{"compound": "ordered Sc0.4In0.4Al0.2N", "space_group": "Imm2, No. 44", "system": "(010) surface, 4.5 Å thick", "method": "optB88-vdW", "ionisation energy [eV]": 4.50}
{"compound": "Mg3ICl5", "space_group": "P31m", "system": "sheet, 1 layer", "method": "HSE06@PBE", "ionisation energy [eV]": 7.92}
{"compound": "ordered SnS1.5Se0.5", "space_group": "Pm, No. 6", "system": "two-dimensional (2D) nanosheet, 1 ML", "method": "PBE+D3(BJ)", "remark": "doubtful", "ionisation energy [eV]": 6.23}
{"compound": "hexagonal GaN", "system": "(10-10) surface, 11.2 Å thick", "method": "DFT (PBE)", "ionisation energy [eV]": 5.66, "expt.": "GaN (P63mc): ionisation energy = 7.5 eV (p-type; sum of electron affinity and band gap)"}
{"compound": "zinc-blende SZn", "system": "(110) surface, 7.6 Å thick", "method": "DFT (PBEsol)", "ionisation energy [eV]": 6.05, "expt.": "ionisation energy = 7.5 eV ((110) face, photoemission)"}
{"compound": "rock-salt RbCl", "space_group": "Fm-3m", "system": "(001) surface, 16.7 Å film", "method": "DFT (r2SCAN)", "ionisation energy [eV]": 6.31}
{"compound": "Sb2SeTe2", "space_group": "R-3m, No. 166", "system": "two-dimensional (2D) nanosheet, 2L", "method": "r2SCAN+D4", "ionisation energy [eV]": 5.20}
{"compound": "CdSiCTe", "space_group": "P3m1", "system": "(11-20) surface, 3.9 Å film", "method": "DFT (PBE)", "ionisation energy [eV]": 5.05}